First-principles data

With r²SCAN, we obtain for Y$_{3}$P in Pnma a volume of 26.7 Å³/atom. Calculations on L12 AgAu$_{3}$ with r²SCAN yield a volume of 17.4 Å³/atom. Calculations on BaCu$_{2}$SeS in P4/nmm with r²SCAN yield a volume of 20.3 Å³/atom. Calculations on Re$_{7}$Tc$_{2}$ in R-3m with r²SCAN yield a volume of 14.6 Å³/atom. Calculations on SrAu$_{5}$ in P6/mmm with r²SCAN yield a volume of 21.3 Å³/atom. In experiments on SrAu5 (P6/mmm), the volume is 21.10 Å³/atom (diffraction). Calculations on LaNi$_{5}$Sb$_{3}$ in Pmm2 with r²SCAN yield a volume of 17.2 Å³/atom. With HSE06+D3, we obtain for Lu$_{2}$CBr$_{2}$ in R-3m a volume of 21.4 Å³/atom. Calculations on Ti2Ge2AsTe in P4mm with r²SCAN yield a volume of 17.9 Å³/atom. With r2SCAN+rVV10, we obtain for Pt4SbTe3 in Pm a volume of 22.7 Å³/atom. Calculations on Ba$_{2}$ScVO$_{6}$ in Fm-3m with r2SCAN+rVV10 yield a volume of 12.9 Å³/atom. With GGA-PBEsol, we obtain for CuSe$_{2}$ in R-3m a volume of 20.1 Å³/atom. In the lab, CuSe2 (Pnnm) shows a volume of 19.43 Å³/atom (diffraction). Calculations on LaWN$_{3}$ in Pna2$_{1}$ with r²SCAN yield a volume of 13.0 Å³/atom. Calculations on Ra$_{3}$Pd$_{2}$AgCd$_{3}$ in P-62m with r²SCAN yield a volume of 29.7 Å³/atom. With r²SCAN, we obtain for Tl$_{2}$Sn in Cmcm a volume of 29.6 Å³/atom. With r²SCAN, we obtain for LiMoCrAl$_{5}$ in P4/mmm a volume of 14.7 Å³/atom. With r²SCAN, we obtain for HBO$_{2}$ in Pc a volume of 6.8 Å³/atom. As measured, HBO2 (P21/c) has a volume of 8.88 Å³/atom (diffraction). With GGA-PBEsol, we obtain for Li$_{3}$Ca$_{4}$OsN$_{4}$ in Cmmm a volume of 15.4 Å³/atom. With r²SCAN, we obtain for AcPdSn in Pnma a volume of 26.4 Å³/atom. With r²SCAN, we obtain for MgPdSn in P-62m a volume of 18.9 Å³/atom. Calculations on ZrGa3 in Pm-3m with r²SCAN yield a volume of 17.1 Å³/atom. Experiment gives ZrGa3 (I4/mmm) a volume of 17.21 Å³/atom (diffraction). With r²SCAN, we obtain for RaGeTeO$_{6}$ in P312 a volume of 15.2 Å³/atom. With r2SCAN+rVV10, we obtain for Rb$_{3}$P$_{4}$F$_{3}$ in P2/m a volume of 19.5 Å³/atom. Calculations on BiTaO$_{4}$ in Cmc2$_{1}$ with r2SCAN+D3 yield a volume of 13.7 Å³/atom. In the lab, BiTaO4 (Pnna) shows a volume of 13.72 Å³/atom (diffraction). Calculations on D8m Mo$_{5}$Si$_{3}$ with r²SCAN yield a volume of 14.2 Å³/atom. When Mo5Si3 (I4/mcm) is measured, the volume is 14.17 Å³/atom (diffraction).